DFT results

α-GeTe, +1.6% biaxial strain in the (11-20) plane, other dimensions held; PET-OMat-S (machine-learned potential) (remark: without LO-TO splitting); highest optical phonon frequency at Γ 151 cm^-1 [expt.: unstrained GeTe (rhombohedral, R3m): highest zone-centre phonon 122 cm⁻¹ (A1 mode, Raman)]
SnPbSi2P2As2 (Cm); PET-MAD-S 1.6 (machine-learned potential) (remark: doubtful: it relaxed to a cell whose proportions differ from the given one's by over 8%; without LO-TO splitting); highest optical phonon frequency at Γ 379 cm^-1
FeCo2Ni (Cmmm); PBE (remark: without LO-TO splitting); highest optical phonon frequency at Γ 283 cm^-1
ordered AlAs0.5Sb0.5 (P3m1), +2% uniaxial strain along [1-100], other dimensions held; PET-OMAD-S+D3(BJ) (machine-learned potential) (remark: without LO-TO splitting); highest optical phonon frequency at Γ 356 cm^-1
tetragonal rutile SnO2; PBEsol (remark: without LO-TO splitting); highest optical phonon frequency at Γ 733 cm^-1 [expt.: highest zone-centre phonon 776 cm⁻¹ (rutile, B2g Raman)]
Ti4C3N (Pm-3m); GFN1-xTB (tight binding) (remark: without LO-TO splitting); highest optical phonon frequency at Γ 538 cm^-1
Zn3S2Te (I-4m2); WC (remark: without LO-TO splitting); highest optical phonon frequency at Γ 313 cm^-1
MgI2 (R-3m), +3% biaxial strain in the (0001) plane, other dimensions held; PBEsol+D3(BJ) (remark: without LO-TO splitting); highest optical phonon frequency at Γ 267 cm^-1
AgGa2S4 (I4/mmm); PET-OMat-S (machine-learned potential) (remark: without LO-TO splitting); highest optical phonon frequency at Γ 402 cm^-1
AgNiZn (P-62m); SevenNet-0 (machine-learned potential) (remark: without LO-TO splitting); highest optical phonon frequency at Γ 248 cm^-1
tetragonal PbTiO3 (P4mm), +1.6% uniaxial strain along [001]; PET-OMat-S (machine-learned potential) (remark: without LO-TO splitting); highest optical phonon frequency at Γ 760 cm^-1 [expt.: unstrained PbTiO3 (tetragonal perovskite, P4mm): highest zone-centre phonon 626.8 cm⁻¹ (ceramic, 300 K, unpolarised Raman)]
As2S3 (R-3m); r²SCAN+rVV10 (remark: without LO-TO splitting); highest optical phonon frequency at Γ 347 cm^-1
NaCl-type SnSe, -2.4% biaxial strain in the (110) plane; PBE (remark: without LO-TO splitting); highest optical phonon frequency at Γ 51 cm^-1
zinc-blende ZnS (F-43m), -1.5% biaxial strain in the (001) plane; PBE (remark: without LO-TO splitting); highest optical phonon frequency at Γ 271 cm^-1 [expt.: unstrained ZnS (F-43m): highest zone-centre phonon 277 cm⁻¹ (Raman scattering at room temperature)]
4H-GeC (P63mc), +2% biaxial strain in the (0001) plane; LDA (remark: without LO-TO splitting); highest optical phonon frequency at Γ 780 cm^-1
ordered Mg0.5Zn0.5O (P-4m2), +1% biaxial strain in the (001) plane, other dimensions held; LDA (remark: without LO-TO splitting); highest optical phonon frequency at Γ 542 cm^-1
SnPb3CGe3 (Cm); SevenNet-0 (machine-learned potential) (remark: without LO-TO splitting); highest optical phonon frequency at Γ 454 cm^-1
LiScO2 (P41212); MACE-MPA-0+D3(BJ) (machine-learned potential) (remark: without LO-TO splitting); highest optical phonon frequency at Γ 630 cm^-1
beta-NiAl; PET-OMat-S (machine-learned potential) (remark: without LO-TO splitting); highest optical phonon frequency at Γ 293 cm^-1
ordered Sc0.5In0.5N (P3m1); PBE (remark: without LO-TO splitting); highest optical phonon frequency at Γ 548 cm^-1
Sc5GaN6 (P-6m2); r²SCAN (remark: without LO-TO splitting); highest optical phonon frequency at Γ 705 cm^-1
antifluorite Li2O, +3.6% biaxial strain in the (001) plane; r²SCAN+D3(BJ) (remark: doubtful; without LO-TO splitting); highest optical phonon frequency at Γ 567 cm^-1 [expt.: unstrained Li2O (antifluorite, Fm-3m): highest zone-centre phonon 520 cm⁻¹ (powder, Raman spectroscopy)]
ScNbO4 (P-4m2); MACE-MPA-0 (machine-learned potential) (remark: without LO-TO splitting); highest optical phonon frequency at Γ 612 cm^-1
Mg2Pb (Fm-3m); PBE+D3(BJ) (remark: without LO-TO splitting); highest optical phonon frequency at Γ 207 cm^-1